Simulation summary

formula & symmetry & case & functional & remark & magnetization M [μ_B/atom] & observed \\
\hline
triclinic Cu$_{2}$MnO$_{8}$V$_{2}$ & P$\bar{1}$ & - & r²SCAN & - & 0.00 & - \\
CoNi2TeO6 & R3 & +4.5% shear strain between [11-20] and [0001] & PBEsol & - & 0.30 & - \\
cubic AlMnRuTa & F$\bar{4}$3m & - & LDA & - & 0.20 & - \\
tetragonal MnO$_{2}$ & P4$_{2}$nm & uniaxial strain ∥ [110]: +0.5% & PBE & - & 0.00 & - \\
hexagonal CrSe$_{2}$TaTe$_{2}$ & P$\bar{6}$m2 & - & rVV10 & not the ground state & 0.32 & - \\
tetragonal CoFe$_{2}$Ni & P4/mmm & - & PBE & - & 1.94 & - \\
cubic CoFeGeV & F$\bar{4}$3m & -2.25% strain along the [111] axis, no transverse cell relaxation & LDA & - & 0.48 & unstrained CoFeGeV (alloy, Im-3m): saturation moment per atom 0.4481 μB (100 K, magnetization isotherm to 3 T) \\
rhombohedral BiMn$_{2}$O$_{6}$Sc & R3 & uniaxial strain ∥ [0001]: +1.2% & PBE & - & 0.80 & - \\
NbWV2O8 & P2/m & -1% uniaxial strain along [100] & revPBE & - & 0.35 & - \\
rhombohedral Be$_{3}$Ti & R$\bar{3}$m & +2.4% strain along the [11$\bar{2}$0] axis, no transverse cell relaxation & r²SCAN & - & 0.23 & - \\
tetragonal B$_{2}$MnNb$_{2}$ & P4/mbm & alternating spin-up and spin-down (100) planes & PBE & - & 0.00 & - \\
monoclinic HfO$_{8}$Ti$_{2}$V & Cm & (001)-plane biaxial strain: +3%, cell clamped out of plane & PBE & - & 0.08 & - \\
hexagonal BCGd$_{3}$Ni$_{7}$ & P6$_{3}$/mmc & - & PBE+U & - & 1.80 & - \\
orthorhombic BFe$_{3}$ & Pnma & - & PBEsol & - & 1.25 & - \\
orthorhombic OTeV & Pmn2$_{1}$ & with the lattice vectors of VOSe & r2SCAN+rVV10 & - & 0.62 & - \\
cubic F$_{3}$HgNi & Pm$\bar{3}$m & - & LDA & - & 0.38 & - \\